{"formula": "BiSbO₄", "sg": "No. 88", "xc": "AM05", "mean atomic volume [A^3/atom]": 13.5, "experiment": "BiSbO4 (C2/c): volume = 12.86 Å³/atom (293 K, diffraction)"}
{"formula": "TiGeTe", "sg": "No. 129", "xc": "HSE06", "mean atomic volume [A^3/atom]": 19.0}
{"formula": "TaTi3C4", "sg": "Cmmm", "xc": "GFN1-xTB (tight binding)", "mean atomic volume [A^3/atom]": 9.2}
{"formula": "Mg₃Cd₃Zn₄Sn₂", "sg": "No. 139", "xc": "HISS", "mean atomic volume [A^3/atom]": 20.2}
{"formula": "HfTaN", "sg": "No. 65", "xc": "PBEsol", "mean atomic volume [A^3/atom]": 14.1}
{"formula": "Zr₃S₂Se₄", "sg": "No. 164", "case": "ε_biax = -1% in the (0001) plane", "xc": "LDA", "mean atomic volume [A^3/atom]": 22.6}
{"formula": "BaRa₃Pd₂O₆", "sg": "No. 5", "xc": "HSE06", "mean atomic volume [A^3/atom]": 18.4}
{"formula": "InB₃P₂Sb₂", "sg": "No. 5", "xc": "r2SCAN", "mean atomic volume [A^3/atom]": 17.8}